Calculated properties

r²SCAN predicts that BaPtSi (P213) has a volume of 24.8 Å³ per atom. rev-vdW-DF2 predicts that thorium(IV) tungstate (ThW$_{2}$O$_{8}$) (P$\bar{3}$m1) has a volume of 16.3 Å³ per atom. r²SCAN predicts that LaRh2Si2 (I4/mmm) has a volume of 17.6 Å³ per atom. PBE gives intermetallic WIr (P4/mmm) a volume of 15.2 Å³ per atom. Experimentally, WIr (Pmma) has a volume of 14.78 Å³/atom (diffraction). r²SCAN+rVV10 gives spinel zinc aluminum sulfide a volume of 17.8 Å³ per atom. In experiments on ZnAl2S4 (Fd-3m), the volume is 17.88 Å³/atom (diffraction). r²SCAN gives K1 Mn1 O4 (I-42m, #121) a volume of 17.6 Å³ per atom. Experiment gives K1 Mn1 O4 (Pnma) a volume of 16.20 Å³/atom (diffraction). PBE predicts that intermetallic SrLa$_{4}$Y$_{5}$ (P$\bar{6}$m2) has a volume of 35.9 Å³ per atom. r²SCAN gives intermetallic ReRhPd$_{2}$Pt (P$\bar{3}$m1) a volume of 14.7 Å³ per atom. BEEF-vdW gives rhodium tin telluride (RhSnTe$_{2}$) (R$\bar{3}$m) a volume of 26.3 Å³ per atom. r²SCAN gives B2 Cl1 Y2 (P$\bar{6}$m2) a volume of 15.7 Å³ per atom. r²SCAN gives Mo5N6 (P63/mcm) a volume of 10.4 Å³ per atom. r²SCAN gives intermetallic Ir$_{3}$Zn (Imm2) a volume of 14.0 Å³ per atom. PBE gives YAg (Pm-3m) a volume of 24.2 Å³ per atom. When it is measured, the volume is 23.52 Å³/atom (diffraction). r²SCAN predicts that F6 K1 Kr1 P1 (F$\bar{4}$3m) has a volume of 19.4 Å³ per atom. r²SCAN predicts that calcium palladium arsenide (CaPdAs) (Pnma) has a volume of 19.7 Å³ per atom. r²SCAN gives PrCo4B4 (P42/n) a volume of 10.4 Å³ per atom. r²SCAN predicts that B1 K1 Mg1 O3 (P2$_{1}$3) has a volume of 13.2 Å³ per atom. As measured, it has a volume of 13.30 Å³/atom (295 K, diffraction). r²SCAN predicts that orthorhombic perovskite SmRhO$_{3}$ has a volume of 11.9 Å³ per atom. Experimentally, it has a volume of 11.81 Å³/atom (294 K, diffraction). r²SCAN gives zirconium aluminum carbide (Zr$_{4}$Al$_{3}$C$_{6}$) (R3m) a volume of 12.7 Å³ per atom. r²SCAN predicts that Os4B5 (P63/mmc) has a volume of 9.9 Å³ per atom. r²SCAN+rVV10 predicts that lithium cerium arsenide (Li$_{2}$CeAs$_{2}$) (P$\bar{3}$m1) has a volume of 21.3 Å³ per atom. r²SCAN gives potassium sodium oxide (K$_{2}$Na$_{8}$O$_{5}$) (I4/m) a volume of 15.4 Å³ per atom. r²SCAN+rVV10 gives lithium bismuthate (LiBiO$_{3}$) (C2/m) a volume of 13.2 Å³ per atom. PBEsol predicts that double perovskite strontium aluminum niobate has a volume of 11.7 Å³ per atom. r²SCAN gives intermetallic UAu$_{2}$Sn (I4/mmm) a volume of 22.2 Å³ per atom. In the lab, UAu2Sn (Fm-3m) shows a volume of 21.10 Å³/atom (diffraction). r²SCAN gives iron palladium antimonide (FePdSb) (P4/nmm) a volume of 17.1 Å³ per atom. r²SCAN predicts that gallium zirconium tin oxide (Ga$_{4}$Zr$_{2}$SnO$_{12}$) (C2/m) has a volume of 12.1 Å³ per atom. r²SCAN+rVV10 predicts that Cl4 Hg5 P2 (P2$_{1}$) has a volume of 27.8 Å³ per atom. r²SCAN gives Na3WO4Br (P4/nmm) a volume of 17.2 Å³ per atom. r²SCAN predicts that cesium lithium yttrium oxide (CsLiY$_{2}$O$_{4}$) (R3m) has a volume of 15.9 Å³ per atom. r²SCAN+rVV10 predicts that europium lead arsenide (EuPb$_{2}$As$_{2}$) (P$\bar{3}$m1) has a volume of 29.8 Å³ per atom. r²SCAN+rVV10 predicts that InPS4 (C2/m) has a volume of 22.8 Å³ per atom. In experiments on InPS4 (I-4), the volume is 23.87 Å³/atom (diffraction).